We ran hybrid DFT (HSE06) on TiSiC2(11-20) surface (space group P3m1, #156) (slab thickness = 4.9 Å) and found that its calculated minimum direct energy gap is 1.273 eV.

When a sheet of InSb5Te9 (space group Cm) (1 layer) is calculated with HSE06+D3, the calculated minimum direct energy gap is 1.067 eV.

We ran DFT (PBEsol) on the (010) surface of Sc3InGaN5 (space group Imm2) (6.8 Å film) and found that its calculated minimum direct energy gap is 0.874 eV.

We ran DFT (PBEsol) on the (110) surface of Cs3H2F (space group I4/mmm) (9.2 Å film) and found that its calculated minimum direct energy gap is 2.715 eV.

When the (010) surface of MgCd2O3 (space group Cc) (10.4 Å film) is calculated with hybrid DFT (HSE06), the calculated minimum direct energy gap is 2.421 eV.

When YAgOSe(11-20) surface (space group R-3m, #166) (slab thickness = 5.9 Å) is calculated with HISS (remark: doubtful: the cells may differ in a second way, such as a distortion that only some of them made, so their differences needn't come from the stated change), the calculated minimum direct energy gap is 2.703 eV.

When Al2BP3 (space group Imm2) is calculated with HSE12s, the calculated minimum direct energy gap is 1.869 eV.

We ran hybrid DFT (HSE06) on Sc2Ge2Se5(0 1 0) surface (space group Cm, #8) (slab thickness = 10.9 Å) and found that its calculated minimum direct energy gap is 2.192 eV.

When MgZn3SeTe3(0 1 0) surface (space group Cm, #8) (slab thickness = 8.5 Å) is calculated with DFT (PBEsol), the calculated minimum direct energy gap is 2.013 eV.

We ran hybrid DFT (HSE06) on Pb2SeTe (space group Pmmn) and found that its calculated minimum direct energy gap is 0.886 eV. In the lab, PbSe0.5Te0.5 (alloy, Fm-3m) shows a band gap of 0.3 eV (300 K, optical gap).

When CsYbI3(0 0 1) surface (space group Pnma, #62) (slab thickness = 8.3 Å) is calculated with hybrid DFT (HSE06) (remark: 4f levels left out), the calculated minimum direct energy gap is 4.777 eV.

When CsLiTlBi (space group R3m) is calculated with HSE12, the calculated minimum direct energy gap is 1.156 eV.

When YScCSe (space group R3m, #160) is calculated with HISS, the calculated minimum direct energy gap is 1.646 eV and the m_h* (harmonic average over directions) is 0.427 m_0.

When CdAlSbS(11-20) surface (space group R3m, #160) (slab thickness = 6.4 Å) is calculated with N12, the calculated minimum direct energy gap is 1.159 eV.

We ran HISS+SOC on a sheet of NbSe2Br2 (space group C2/m) (1 layer) and found that its calculated minimum direct energy gap is 2.526 eV.

We ran hybrid DFT (HSE06) on RuOsTe4(1 1 0) surface (space group P2/m, #10) (slab thickness = 9.6 Å) and found that its calculated minimum direct energy gap is 0.951 eV.